r²SCAN run on Mg₂Al₃MoS₈ (R-3m) finished: band gap pressure coefficient = -15.1 meV/GPa, calculated V(dE_g/dV) = 1.31 eV, calculated volume deformation potential of the minimum direct band gap = 1.50 eV, fractional change in magnetic moment per fractional change in volume = 0.18, bulk modulus (K) = 86.9 GPa
r²SCAN+rVV10 run on C₁₆H₂₀S₂Si₂ (P2₁/c) finished: band gap pressure coefficient = -94.2 meV/GPa, calculated V(dE_g/dV) = 0.89 eV, calculated volume deformation potential of the minimum direct band gap = 0.56 eV, bulk modulus (K) = 9.5 GPa
r²SCAN run on BaPdMoO₆ (P312) finished: band gap pressure coefficient = 5.3 meV/GPa, calculated V(dE_g/dV) = -0.47 eV, calculated volume deformation potential of the minimum direct band gap = -0.50 eV, bulk modulus (K) = 88.8 GPa
r²SCAN+rVV10 run on C₁₂H₁₂N₁₀O₁₀S₂Zn (P-1) finished: band gap pressure coefficient = 23.3 meV/GPa, calculated V(dE_g/dV) = -0.38 eV, calculated volume deformation potential of the minimum direct band gap = -0.47 eV, bulk modulus (K) = 16.2 GPa
r²SCAN run on GdBi₂O₄Br (P4/mmm) finished: band gap pressure coefficient = -38.0 meV/GPa, calculated V(dE_g/dV) = 2.47 eV, calculated volume deformation potential of the minimum direct band gap = 2.16 eV, fractional change in magnetic moment per fractional change in volume = 0.01, bulk modulus (K) = 65.2 GPa
r²SCAN run on Mg₆HfS₈ (Fm-3m) finished: band gap pressure coefficient = -27.7 meV/GPa, calculated V(dE_g/dV) = 1.90 eV, calculated volume deformation potential of the minimum direct band gap = 2.40 eV, bulk modulus (K) = 68.5 GPa
r²SCAN run on Sr₇Ir₄O₁₉ (P-1) finished: band gap pressure coefficient = -10.0 meV/GPa, calculated V(dE_g/dV) = 1.07 eV, calculated volume deformation potential of the minimum direct band gap = 1.31 eV, fractional change in magnetic moment per fractional change in volume = 0.38, bulk modulus (K) = 107 GPa
r²SCAN run on BaTa6O16 (Amm2) finished: band gap pressure coefficient = 12.4 meV/GPa, calculated V(dE_g/dV) = -2.56 eV, calculated volume deformation potential of the minimum direct band gap = -3.62 eV, bulk modulus (K) = 206 GPa
r²SCAN run on KIn₅S₈ (C2/m) finished: band gap pressure coefficient = 80.2 meV/GPa, calculated V(dE_g/dV) = -3.37 eV, calculated volume deformation potential of the minimum direct band gap = -5.05 eV, bulk modulus (K) = 42.1 GPa
r²SCAN+rVV10 run on C₈H₉NO₂S (P-1) finished: band gap pressure coefficient = -50.0 meV/GPa, calculated V(dE_g/dV) = 0.76 eV, calculated volume deformation potential of the minimum direct band gap = 0.82 eV, bulk modulus (K) = 15.1 GPa
r²SCAN+rVV10 run on C26H24CoN2O12 (P-1) finished: band gap pressure coefficient = -80.7 meV/GPa, calculated V(dE_g/dV) = 1.41 eV, calculated volume deformation potential of the minimum direct band gap = 1.41 eV, bulk modulus (K) = 17.5 GPa
r²SCAN+U run on Mg₃Ni₃MnO₈ (R-3m) finished: band gap pressure coefficient = -5.0 meV/GPa, calculated V(dE_g/dV) = 0.84 eV, calculated volume deformation potential of the minimum direct band gap = 0.94 eV, fractional change in magnetic moment per fractional change in volume = 0.14, bulk modulus (K) = 167 GPa
r²SCAN run on CaB₂C₂ (I4/mcm) finished: band gap pressure coefficient = -13.0 meV/GPa, calculated V(dE_g/dV) = 1.45 eV, calculated volume deformation potential of the minimum direct band gap = -0.37 eV, bulk modulus (K) = 112 GPa
r²SCAN run on CaZn₂(AsO₄)₂ (P-1) finished: band gap pressure coefficient = 33.6 meV/GPa, calculated V(dE_g/dV) = -1.92 eV, calculated volume deformation potential of the minimum direct band gap = -2.06 eV, bulk modulus (K) = 57.0 GPa
r²SCAN run on RbNbO(AsO₄)Cl (P4/nmm) finished: band gap pressure coefficient = -104 meV/GPa, calculated V(dE_g/dV) = 3.24 eV, calculated volume deformation potential of the minimum direct band gap = 3.41 eV, bulk modulus (K) = 31.0 GPa
r²SCAN+rVV10 run on Cs₂Cu₂TiSe₄ (P4₂/mcm) finished: band gap pressure coefficient = -11.6 meV/GPa, calculated V(dE_g/dV) = 0.40 eV, calculated volume deformation potential of the minimum direct band gap = 1.34 eV, bulk modulus (K) = 34.5 GPa
r²SCAN run on SrSiO3 (P-1) finished: band gap pressure coefficient = 67.1 meV/GPa, calculated V(dE_g/dV) = -4.78 eV, calculated volume deformation potential of the minimum direct band gap = -4.78 eV, bulk modulus (K) = 71.2 GPa; vs experimental value: SrSiO3 (Pm-3m): bulk modulus = 211 GPa (diamond-anvil cell P-V data)
r²SCAN run on perovskite-type RbNbO₃ (Amm2) finished: band gap pressure coefficient = -83.2 meV/GPa, calculated V(dE_g/dV) = 6.54 eV, calculated volume deformation potential of the minimum direct band gap = 6.99 eV, bulk modulus (K) = 78.6 GPa
r²SCAN run on La₃AuSiS₇ (P6₃) finished: band gap pressure coefficient = -27.8 meV/GPa, calculated V(dE_g/dV) = 1.88 eV, calculated volume deformation potential of the minimum direct band gap = 1.88 eV, bulk modulus (K) = 67.5 GPa
r²SCAN run on rutile SnO₂ (P4₂/mnm) finished: band gap pressure coefficient = 53.3 meV/GPa, calculated V(dE_g/dV) = -10.8 eV, calculated volume deformation potential of the minimum direct band gap = -10.8 eV, bulk modulus (K) = 203 GPa; vs experimental value: bulk modulus = 218 GPa (cassiterite, isothermal)
r²SCAN+rVV10 run on C₄H₁₄Br₄N₂Pd (P2₁/c) finished: band gap pressure coefficient = -147 meV/GPa, calculated V(dE_g/dV) = 2.87 eV, calculated volume deformation potential of the minimum direct band gap = 2.76 eV, bulk modulus (K) = 19.5 GPa
r²SCAN run on Na₂Cr₂TiS₆ (C2/m) finished: band gap pressure coefficient = -15.4 meV/GPa, calculated V(dE_g/dV) = 0.75 eV, calculated volume deformation potential of the minimum direct band gap = 0.45 eV, fractional change in magnetic moment per fractional change in volume = 0.23, bulk modulus (K) = 48.9 GPa
r²SCAN run on CuGaAlO4 (P4122) finished: band gap pressure coefficient = -7.5 meV/GPa, calculated V(dE_g/dV) = 1.54 eV, calculated volume deformation potential of the minimum direct band gap = 1.43 eV, fractional change in magnetic moment per fractional change in volume = 0.08, bulk modulus (K) = 204 GPa
r²SCAN+rVV10 run on Cu₂HgSiTe₃Se (Cm) finished: band gap pressure coefficient = 16.3 meV/GPa, calculated V(dE_g/dV) = -0.96 eV, calculated volume deformation potential of the minimum direct band gap = -2.37 eV, bulk modulus (K) = 59.1 GPa